MgSc₂S₄ (magnesium scandium sulfide) in No. 55 | r²SCAN | mean atomic volume: 19.3 A^3/atom [experimental value: MgSc2S4 (Fd-3m): volume = 21.43 Å³/atom (diffraction)]
Zr₂OsIrSb (zirconium osmium iridium antimonide) in No. 156 | r²SCAN | mean atomic volume: 19.9 A^3/atom
CoAl₂Si (cobalt aluminum silicide) in No. 33 | r²SCAN | mean atomic volume: 13.4 A^3/atom
Mg₃WP₄ (magnesium tungsten phosphide) in No. 187 | r²SCAN+rVV10 | mean atomic volume: 17.2 A^3/atom